First-principles data

PBE0@PBE predicts that ZnCd5S6 (R3) (under biaxial strain of -1% in the (0001) plane) has a computed lowest direct band-gap energy E_dir of 2.952 eV. GW (G0W0 from PBE) gives cubic zinc(II) sulfide a computed lowest direct band-gap energy E_dir of 3.133 eV. When it is measured, the band gap is 3.68 eV (cubic, 298 K). HSEsol predicts that Al2ScLaO6 (I-42m) (under an applied pressure of 1.5 GPa) has a computed lowest direct band-gap energy E_dir of 4.612 eV. HSE gives lutetium(III) oxide (Lu2O3) (P-4m2) a computed lowest direct band-gap energy E_dir of 2.640 eV. In experiments on Lu2O3 (cubic, Ia-3), the band gap is 5.8 eV. GGA-PBE predicts that indium orthophosphate (InPO4) (P3_121) has a computed lowest direct band-gap energy E_dir of 3.320 eV. PBE+D3(BJ) gives a two-dimensional crystal of indium(II) selenide (InSe) a computed lowest direct band-gap energy E_dir of 1.752 eV. LAK gives AlBN2 (P3m1) (under biaxial strain of -2.4% in the (0001) plane) a computed lowest direct band-gap energy E_dir of 6.263 eV. HSE06@PBE predicts that cubic barium metastannate (Pm-3m) (under biaxial strain of +1.5% in the (111) plane) has a computed lowest direct band-gap energy E_dir of 2.560 eV. Experimentally, unstrained BaSnO3 (cubic perovskite, Pm-3m) has a smallest direct gap of 3.1 eV (single crystal, optical transmission). HSE predicts that MgPb4Se3Te2 (R3m) has a computed lowest direct band-gap energy E_dir of 1.097 eV. DFT-LDA gives zirconium(IV) bromide (ZrBr4) (P2/c) (under biaxial strain of +1.5% in the (001) plane) a computed lowest direct band-gap energy E_dir of 2.534 eV. GGA-PBE predicts that MgSnCd2O4 (Pmm2) has a computed lowest direct band-gap energy E_dir of 1.743 eV. HSE06@PBE predicts that Zr2SrBaO6 (I-42m) has a computed lowest direct band-gap energy E_dir of 5.452 eV. r²SCAN gives zinc indium selenide (ZnIn2Se4) (I-4) (under biaxial strain of +1.5% in the (001) plane) a computed lowest direct band-gap energy E_dir of 1.488 eV. Experimentally, unstrained ZnIn2Se4 (thiogallate, I-4) has a smallest direct gap of 1.82 eV (300 K, optical). optB88-vdW gives tin(IV) oxide (SnO2) (P4_2/nmc) a computed lowest direct band-gap energy E_dir of 0.726 eV. Measurements on SnO2 (rutile, P42/mnm) find a band gap of 3.6 eV (single crystal). DFT-LDA gives AlY3O6 (R-3) a computed lowest direct band-gap energy E_dir of 4.581 eV. RPBE predicts that titanium orthosilicate (TiSiO4) (Cc) has a computed lowest direct band-gap energy E_dir of 3.901 eV.